formula	symmetry	case	functional	result	measured
Hg2Ge2PAs3	C2	C2 order with 42% unlike pairs	r²SCAN	crystallographic density D<sub>x</sub> 6.752 g/cm³; mean distance to the closest neighbouring atom 2.453 Å; cell length a 8.373 Å; b lattice parameter 11.26 Å; cell parameter along the c axis 8.373 Å; β (conventional cell) 90.30 deg	-
Ti<sub>3</sub>GeO	Pm-3m	-	r²SCAN	crystallographic density D<sub>x</sub> 5.621 g/cm³; mean distance to the closest neighbouring atom 2.216 Å; cell length a 4.094 Å; average distance from the Ge site to its 12 nearest neighbors 2.895 Å	-
KIBr	Cm	-	PBEsol	crystallographic density D<sub>x</sub> 3.335 g/cm³; mean distance to the closest neighbouring atom 3.028 Å; cell length a 19.22 Å; b lattice parameter 6.315 Å; cell parameter along the c axis 9.078 Å; β (conventional cell) 117.3 deg	-
KYbO2	R-3m	-	HSE06	crystallographic density D<sub>x</sub> 6.656 g/cm³; mean distance to the closest neighbouring atom 2.378 Å; cell length a 3.372 Å; cell parameter along the c axis 18.55 Å; average distance from the K site to its 6 nearest neighbors 2.769 Å	density 6.54 g/cm³ (α-NaFeO2 type, powder, directly measured, not X-ray density), a = 3.4 Å (tabulated as the in-plane octahedron edge)
C5H13Cl3N2Mn	P21	-	HSE06+D3	crystallographic density D<sub>x</sub> 1.628 g/cm³; mean distance to the closest neighbouring atom 1.267 Å; cell length a 6.949 Å; b lattice parameter 8.172 Å; cell parameter along the c axis 9.746 Å; β (conventional cell) 104.6 deg	-
Sr<sub>4</sub>Bi<sub>3</sub>SbO<sub>14</sub>	C2/m	-	r²SCAN	crystallographic density D<sub>x</sub> 6.724 g/cm³; mean distance to the closest neighbouring atom 2.129 Å; cell length a 13.24 Å; b lattice parameter 7.741 Å; cell parameter along the c axis 7.875 Å; β (conventional cell) 125.9 deg	-
Au12Zn3Cu	Im-3m	-2.4% biaxial strain in the (001) plane	r²SCAN	crystallographic density D<sub>x</sub> 16.59 g/cm³; mean distance to the closest neighbouring atom 2.789 Å; smallest first-neighbour distance of copper 2.794 Å; longest Cu–X distance (X = first-shell neighbor) 2.873 Å; out-of-plane strain ε<sub>⊥</sub> for the (001) orientation 4.001 %	-
Cu2VAlO4	P-3m1	-	r²SCAN	crystallographic density D<sub>x</sub> 5.367 g/cm³; mean distance to the closest neighbouring atom 1.880 Å; cell length a 2.886 Å; cell parameter along the c axis 11.54 Å; average distance from the V site to its 6 nearest neighbors 1.998 Å	-
Sc<sub>2</sub>Co<sub>2</sub>Ge<sub>3</sub>	Cmcm	-	r²SCAN	crystallographic density D<sub>x</sub> 6.504 g/cm³; mean distance to the closest neighbouring atom 2.451 Å; cell length a 3.873 Å; b lattice parameter 16.89 Å; cell parameter along the c axis 6.646 Å; average distance from the Co site to its 10 nearest neighbors 2.602 Å	-
RbAsH<sub>6</sub>	Pmmm	at 2.5 GPa	r2SCAN+D3(BJ)	crystallographic density D<sub>x</sub> 2.873 g/cm³; mean distance to the closest neighbouring atom 1.452 Å; average distance from the As site to its 8 nearest neighbors 2.290 Å	-
ScCu<sub>4</sub>Sb<sub>2</sub>	P4<sub>2</sub>/mnm	-	r²SCAN	crystallographic density D<sub>x</sub> 7.618 g/cm³; mean distance to the closest neighbouring atom 2.613 Å; cell length a 7.533 Å; cell parameter along the c axis 4.169 Å; average distance from the Sb site to its 6 nearest neighbors 2.601 Å	-
Ru<sub>3</sub>Co<sub>5</sub>	Cmmm	-	r²SCAN	crystallographic density D<sub>x</sub> 10.17 g/cm³; mean distance to the closest neighbouring atom 2.554 Å; cell length a 7.265 Å; b lattice parameter 7.335 Å; cell parameter along the c axis 3.664 Å; average distance from the Co site to its 12 nearest neighbors 2.581 Å	-
Cs4CuAuAs2	C2/m	-	r²SCAN	crystallographic density D<sub>x</sub> 5.439 g/cm³; mean distance to the closest neighbouring atom 3.011 Å; cell length a 7.792 Å; b lattice parameter 11.21 Å; cell parameter along the c axis 6.588 Å; β (conventional cell) 90.80 deg	-
AgAuSnO<sub>2</sub>	C2/c	-	r²SCAN	crystallographic density D<sub>x</sub> 8.937 g/cm³; mean distance to the closest neighbouring atom 2.097 Å; cell length a 8.260 Å; b lattice parameter 9.131 Å; cell parameter along the c axis 5.872 Å; β (conventional cell) 130.1 deg	-
V<sub>7</sub>Ni	I4/mmm	-	r²SCAN	crystallographic density D<sub>x</sub> 6.726 g/cm³; mean distance to the closest neighbouring atom 2.530 Å; cell length a 4.162 Å; cell parameter along the c axis 11.84 Å; average distance from the Ni site to its 8 nearest neighbors 2.557 Å	-
NbCo<sub>2</sub>Cu	I4/mmm	-	PBEsol	crystallographic density D<sub>x</sub> 9.472 g/cm³; mean distance to the closest neighbouring atom 2.523 Å; cell length a 3.817 Å; average distance from the Nb site to its 12 nearest neighbors 2.582 Å	-